r2SCAN with independent particles and HSE06's gap gives rutile stannic oxide (gap: HSE06, wavelength: 589, thickness: 500) an electronic permittivity by independent particles of 3.75. In the lab, it shows an electronic permittivity of 4 (rutile). r2SCAN+rVV10 with independent particles and HSE06's gap predicts that rhombohedral CsGeI₃ (cesium germanium triiodide) (R3m) has an electronic permittivity by independent particles of 6.83, a spread of the onset of absorption between polarisations of 0.27 eV and an absorption coefficient at 589 nm of 12.73 per μm. an independent-particle absorption spectrum (r2SCAN, shifted to HSE06's gap) predicts that tetragonal F₃NRbV (P4mm) has an electronic permittivity by independent particles of 2.76, a Abbe number of 36.9, a spread of the onset of absorption between polarisations of 0.55 eV and a calculated height of the onset of absorption above the band gap of 2.15 eV. r2SCAN+rVV10 with independent particles and r2SCAN+rVV10's gap gives cubic cesium germanium tribromide an electronic permittivity by independent particles of 7.76 and a spread of the onset of absorption between polarisations of 0.00 eV. r2SCAN+rVV10 with independent particles and r2SCAN+rVV10's gap predicts that demicheleite-(I) (bismuth sulfide iodide) (Pnma) has an electronic permittivity by independent particles of 9.77 and a spread of the onset of absorption between polarisations of 0.22 eV. r2SCAN with independent particles and HSE06's gap gives tetragonal AgAlO₂ (silver aluminum oxide) (I4̄2d) (gap: HSE06, wavelength: 532, thickness: 500) an electronic permittivity by independent particles of 3.56. r2SCAN with independent particles and HSE06's gap gives tetragonal calcium zinc molybdenum nitride (Ca₂ZnMoN₄) (I4̄) an electronic permittivity by independent particles of 5.78, a Abbe number of 14.6, a spread of the onset of absorption between polarisations of 0.04 eV, a limiting solar efficiency of a film 500 nm thick of 0.3 % and an absorption coefficient at 589 nm of 0.00 per μm. r2SCAN+rVV10 with independent particles and HSE06's gap gives elpasolite cesium silver antimony chloride (gap: HSE06, wavelength: 589, thickness: 500) an electronic permittivity by independent particles of 4.28. r2SCAN+rVV10 with independent particles and HSE06's gap predicts that AlNbN2 (P63/mmc) has an electronic permittivity by independent particles of 10.63, a spread of the onset of absorption between polarisations of 0.64 eV, a limiting solar efficiency of a film 500 nm thick of 15.5 % and an absorption coefficient at 589 nm of 3.89 per μm. r2SCAN+rVV10 with independent particles and HSE06's gap gives orthorhombic potassium sodium telluride (KNaTe₃) (Pmmn) an electronic permittivity by independent particles of 12.41, a spread of the onset of absorption between polarisations of 1.06 eV, a limiting solar efficiency of a film 500 nm thick of 13.3 % and an absorption coefficient at 589 nm of 69.78 per μm. r2SCAN+rVV10 with independent particles and HSE06's gap predicts that KInTe2 (I4/mcm) has an electronic permittivity by independent particles of 6.98, a spread of the onset of absorption between polarisations of 0.17 eV, a limiting solar efficiency of a film 500 nm thick of 8.1 % and an absorption coefficient at 589 nm of 0.00 per μm. r2SCAN+rVV10 with independent particles and HSE06's gap gives monoclinic HgO₄Te (P2/c) an electronic permittivity by independent particles of 4.23, a spread of the onset of absorption between polarisations of 0.56 eV, a limiting solar efficiency of a film 500 nm thick of 4.0 % and an absorption coefficient at 589 nm of 0.00 per μm. r2SCAN+rVV10 with independent particles and HSE06's gap predicts that rhombohedral potassium zinc phosphide (K₄ZnP₂) (R3̄m) has an electronic permittivity by independent particles of 4.82, a spread of the onset of absorption between polarisations of 0.17 eV, a limiting solar efficiency of a film 500 nm thick of 11.3 % and an absorption coefficient at 589 nm of 0.22 per μm. r2SCAN with independent particles and HSE06's gap predicts that rock salt cesium fluoride (Fm3̄m) (gap: HSE06, wavelength: 589, thickness: 500) has an electronic permittivity by independent particles of 2.30. Experiment gives it an electronic permittivity of 2.16 (293 K). r2SCAN+rVV10 with independent particles and r2SCAN+rVV10's gap gives monoclinic Tl₂Te₃ (dithallium tritelluride) (C2/c) (gap: own, wavelength: 589, thickness: 500) an electronic permittivity by independent particles of 18.94. r2SCAN with independent particles and HSE06's gap gives Ca2P2Se6 (P21/c) an electronic permittivity by independent particles of 6.27, a Abbe number of 11.8, a spread of the onset of absorption between polarisations of 0.13 eV, a limiting solar efficiency of a film 500 nm thick of 2.2 % and an absorption coefficient at 589 nm of 0.00 per μm. r2SCAN+rVV10 with independent particles and HSE06's gap gives ClF (P21/c) an electronic permittivity by independent particles of 3.39, a Abbe number of 21.2, a spread of the onset of absorption between polarisations of 0.71 eV and an absorption coefficient at 589 nm of 0.00 per μm. r2SCAN with independent particles and HSE06's gap predicts that gamma-germanium(IV) nitride has an electronic permittivity by independent particles of 5.78, a Abbe number of 30.7, a spread of the onset of absorption between polarisations of 0.00 eV and an absorption coefficient at 589 nm of 0.00 per μm. r2SCAN with independent particles and HSE06's gap predicts that Nb2O5 (P41212) has an electronic permittivity by independent particles of 4.67, a Abbe number of 22.6, a spread of the onset of absorption between polarisations of 0.11 eV and an absorption coefficient at 589 nm of 0.00 per μm. r2SCAN+rVV10 with independent particles and HSE06's gap gives Ba3HfS5 (I4/mcm) an electronic permittivity by independent particles of 5.63, a spread of the onset of absorption between polarisations of 0.61 eV, a limiting solar efficiency of a film 500 nm thick of 16.0 % and an absorption coefficient at 589 nm of 0.00 per μm. r2SCAN with independent particles and HSE06's gap gives monoclinic bismuth gold oxide (BiAuO₂) (P2₁/m) (gap: HSE06, wavelength: 589, thickness: 500) an electronic permittivity by independent particles of 6.56. r2SCAN+rVV10 with independent particles and HSE06's gap predicts that monoclinic Cl₂NbO₂Rb (P2₁/m) (gap: HSE06, wavelength: 589, thickness: 500) has an electronic permittivity by independent particles of 3.67. r2SCAN with independent particles and HSE06's gap gives rhombohedral gallium trifluoride (gap: HSE06, wavelength: 589, thickness: 500) an electronic permittivity by independent particles of 2.12. r2SCAN with independent particles and HSE06's gap predicts that orthorhombic AsCa₄Cl₅ (Cmmm) has an electronic permittivity by independent particles of 3.60, a Abbe number of 12.0, a spread of the onset of absorption between polarisations of 0.22 eV, a limiting solar efficiency of a film 500 nm thick of 4.4 % and an absorption coefficient at 589 nm of 0.00 per μm.